Calculated properties

PbSiCl6 [P312]; PBEsol+SOC; average electron effective mass: 2.21 m_e
Pt₆FeMn [#123]; SevenNet-l3i5 (machine-learned potential); lowest zone-centre optic mode frequency (negative when imaginary): 72.35 1/cm
21R-SiC, -2% biaxial strain in the (0001) plane; GFN1-xTB (tight binding); average electron effective mass: 0.58 m_e [observed: unstrained SiC (phase not stated): electron mass = 0.6 m_e (mean value)]
Si₂CGe [#156], +1.5% biaxial strain in the (0001) plane; GGA-PBE; DOS near E_F (about ±0.4 eV): 0.162 states/eV per atom; mean in-plane stress σ_∥ (positive = tensile): 3.218 GPa
rock-salt LiF; LDA; Poisson's ratio (Voigt–Reuss–Hill average): 0.211; longitudinal sound velocity v_l (polycrystalline): 7.684 km/s; transverse acoustic velocity v_T in polycrystalline form: 4.652 km/s; Debye temperature Θ_D from the average sound velocity: 782.6 K [observed: Poisson's ratio = 0.226 (rock salt, 297 K, adiabatic, Hill average from single-crystal constants, resonance), longitudinal speed of sound = 7.15 km/s (rock salt, polycrystal), transverse speed of sound = 4.301 km/s (rock salt, 295 K, adiabatic, Hill average from single-crystal constants, ultrasonic pulse), Debye temperature = 732 K (measured at about half the Debye temperature)]
antifluorite Be₂C; GGA-PBEsol; Poisson's ratio (Voigt–Reuss–Hill average): 0.084; longitudinal sound velocity v_l (polycrystalline): 14.49 km/s; transverse acoustic velocity v_T in polycrystalline form: 9.764 km/s; Debye temperature Θ_D from the average sound velocity: 1684 K [observed: Poisson's ratio = 0.1]
ordered Mg₀.₅Zn₀.₅O [#160]; rigid-ion Morse (force field) (remark: without LO-TO splitting); highest Γ-point phonon frequency: 647 1/cm
Au2CuSn3 [P63/mcm], +1% biaxial strain in the (0001) plane; GGA-PBEsol; DOS near E_F (about ±0.4 eV): 0.359 states/eV per atom; strain energy: 1.971 meV per atom; mean in-plane stress σ_∥ (positive = tensile): 1.657 GPa
ordered MoSe₀.₅Te₁.₅ [#187]; GLLB-SC; average electron effective mass: 0.67 m_e
ordered W₀.₂₅Mo₀.₇₅ [#65], -1.5% uniaxial strain along [010]; GGA-PBEsol; length of lattice vector a: 3.152 Å; b: 4.371 Å; c lattice constant: 8.931 Å; mass density: 12.73 g/cm^3; mean NN distance: 2.694 Å; d_min(W–first shell): 2.694 Å
Zn2SO4 [P2/c], -1.5% biaxial strain in the (001) plane; LDA (remark: doubtful); average electron effective mass: 0.40 m_e
Zr₂CaSrO₆ [#44], at 15 GPa; rigid-ion Morse (force field); mean atomic volume: 12.7 A^3/atom
Ge₅SSe₂Te₂ [#1], Cm order with 40% unlike pairs; r²SCAN; mean atomic volume: 25.3 A^3/atom
MoW₃S₂Se₆ [#156], +1.2% uniaxial strain along [11-20]; PBE+D3(BJ); strain averaged over the two transverse directions: -0.207 %
AlLiH₄ [#215], -0.75% biaxial strain in the (110) plane; GGA-PBEsol; low-frequency dielectric constant: 12.6
Ta₆O [#12], -1% biaxial strain in the (001) plane; MACE-MPA-0 (machine-learned potential); strain energy: 3.662 meV per atom; mean in-plane stress σ_∥ (positive = tensile): -3.604 GPa
AlGaInN₃ [#156], at 6 GPa; GGA-PBE; mean atomic volume: 12.3 A^3/atom
MoW₅N₆ [#44], +3% biaxial strain in the (001) plane; GGA-PBEsol; DOS near E_F (about ±0.4 eV): 0.525 states/eV per atom; strain energy: 40.81 meV per atom; mean in-plane stress σ_∥ (positive = tensile): 20.90 GPa
FeCo5 [P2/m], +2.4% shear strain between [010] and [001]; PET-OMat-S (machine-learned potential); strain energy: 1.418 meV per atom; shear stress: 1.684 GPa
Mo₂TlScO₈ [#164], -2.4% uniaxial strain along [0001]; LDA (remark: doubtful); average electron effective mass: 1.28 m_e
C [#227]; GFN1-xTB (tight binding); mean atomic volume: 5.6 A^3/atom [observed: volume = 5.67 Å³/atom (293 K, diffraction)]
PbGeSi4N8 [F-43m]; GGA-PBE; hole eff. mass (directional harmonic avg.): 0.827 m_e
Sb₂WO₆ [#41]; LDA; computed E_g^dir: 1.247 eV [observed: Sb2WO6 (P-1): band gap = 2.42 eV (nanostructure, UV-vis absorption edge of a suspension)]
In₅CdLi₆ [#156]; GGA-PBE (remark: doubtful); DOS near E_F (about ±0.4 eV): 0.147 states/eV per atom
ordered Zr₀.₅Hf₀.₅Si [#47]; LDA; ΔE_f: -0.59 eV per atom
ordered In₀.₂₅Al₀.₇₅As [#38], -1% biaxial strain in the (010) plane; GGA-PBEsol; computed E_g^dir: 1.077 eV
GeZnO₂ [#65]; GGA-PBE (remark: doubtful); hole eff. mass (directional harmonic avg.): 1.540 m_e
beta-Si₃N₄, +0.75% biaxial strain in the (11-20) plane; GGA-PBEsol; computed E_g^dir: 4.278 eV [observed: unstrained Si3N4 (γ, spinel, Fd-3m): band gap = 5.05 eV (direct)]
NiSrBO₄ [#37]; r²SCAN; highest spin moment of any atom: 1.850 Bohr magnetons
ordered NaIn₀.₅Al₀.₅ [#216], on the lattice of Na2InGa; SevenNet-l3i5 (machine-learned potential); longitudinal sound velocity v_l (polycrystalline): 3.418 km/s; transverse acoustic velocity v_T in polycrystalline form: 1.563 km/s; Debye temperature Θ_D from the average sound velocity: 182.5 K
AlInSc₂N₄ [#10], -2% biaxial strain in the (010) plane; PET-OMAD-S (machine-learned potential); strain energy: 12.22 meV per atom; mean in-plane stress σ_∥ (positive = tensile): -9.290 GPa
Zr₂TiPb₃O₉ [#65]; GGA-PBEsol; mean atomic volume: 13.6 A^3/atom